Computed values

RbBiO$_2$(001) slab in C2/c, thickness t = 5.0 Å by SevenNet-0 (machine-learned potential) → surface energy per unit area 0.25 J/m²
In4Se3S, sheet by PBE → theoretical band gap 1.45 eV
IrAl3 in Pm-3m, (111) surface, 13.3 Å film by revPBE → theoretical band gap 0.00 eV
Ag$_2$In$_5$ in C2/m by PBEsol → cell length a 10.08 Å, unit cell dimension b 4.339 Å, length of lattice vector c 7.206 Å, density 8.449 g cm⁻³, mean nearest-neighbour distance 3.056 Å, interaxial angle β in the conventional cell 99.96 deg
cubic SrTiO3 in Pm-3m, N substituting for O, 16.7% N by SCAN → theoretical largest spacing between adjacent energy levels near the Fermi level 0.832 eV, theoretical energy separation between the highest filled and lowest empty states 0.000 eV; vs measured: undoped SrTiO3 (Pm-3m): band gap 3.2 eV (powder, photoelectrochemical photocurrent spectrum)
HfZr4O10 in I4/m, (100) surface, 8.0 Å film by PBE0@PBE → theoretical band gap 3.13 eV
B27-titanium monoboride by PBE → cell length a 6.112 Å, unit cell dimension b 3.053 Å, length of lattice vector c 4.568 Å; vs measured: a = 6.14, c = 4.57 Å (polycrystal, Debye-Scherrer X-ray powder diffraction, on the paper's own axes)
Si3CGe2 in I-4m2, neutral C vacancy, 30-atom cell, from the pure elements by PBE (remark: doubtful: it includes the strain energy of another functional's geometry) → formation enthalpy 0.21 eV
Bi$_2$Sb$_4$Te$_9$ in P$\bar{3}$m1 by r2SCAN+D3(BJ) → cell length a 4.315 Å, length of lattice vector c 31.11 Å
chalcostibite copper antimony disulfide(100) slab, thickness t = 12.0 Å by PBE (remark: doubtful: it includes the strain energy of another functional's geometry) → surface energy per unit area 0.41 J/m²
BaPbTi$_2$O$_6$ in I4mm by HSE06 → theoretical band gap 3.08 eV
boron nitride in P$\bar{6}$m2, 2D sheet, N = 4 layers by revPBE (remark: doubtful) → electron affinity χ 1.35 eV; vs measured: BN (cubic, F-43m): electron affinity -0.3 eV
SnGeO4 in I41md, (110) surface, 7.0 Å film by HSE06@PBE → theoretical band gap 3.12 eV
wurtzite CdTe in P63mc, (10-10) surface, 8.1 Å film by PBE → ionization potential (IP) 5.34 eV; vs measured: CdTe (F-43m): ionisation energy 5.8 eV
CoCuSi2 in Pmn21 by MACE-MPA-0 (machine-learned potential) → atomic volume 12.5 A^3/atom
SrMgSeTe in R3m by HSE06@PBE → theoretical largest spacing between adjacent energy levels near the Fermi level 2.541 eV, theoretical energy separation between the highest filled and lowest empty states 2.541 eV
NaBiS2 in R-3m, (11-20) surface, 6.1 Å film by r2SCAN → surface energy per unit area 0.71 J/m²
BiSb$_3$TeSe$_5$, 2D sheet by PBEsol → ΔE$_f$ -0.22 eV/atom
W$_3$MoS$_7$Se in P3m1 by B3LYP → theoretical largest spacing between adjacent energy levels near the Fermi level 1.775 eV, theoretical energy separation between the highest filled and lowest empty states 1.775 eV
ZnCdHg2S3Se in Pmm2 by LDA → atomic volume 23.7 A^3/atom
thallium in P6$_3$/mmc, substitutional lead (Pb$_\text{Tl}$), -1% (0001) epitaxial strain, dopant fraction 1/36 by SevenNet-0 (machine-learned potential) → energy of substitution -0.10 eV
ordered NiS$_{0.5}$Se$_{0.5}$ in P$\bar{6}$m2 by PBEsol → ΔE$_f$ -0.32 eV/atom
MgZnTe2 in P3m1, (11-20) surface, 8.8 Å film by PBE+D3 → surface energy per unit area 0.41 J/m²
ilmenite-type zinc metatitanate(0001) slab, thickness t = 9.4 Å by TPSS → electron affinity χ 3.10 eV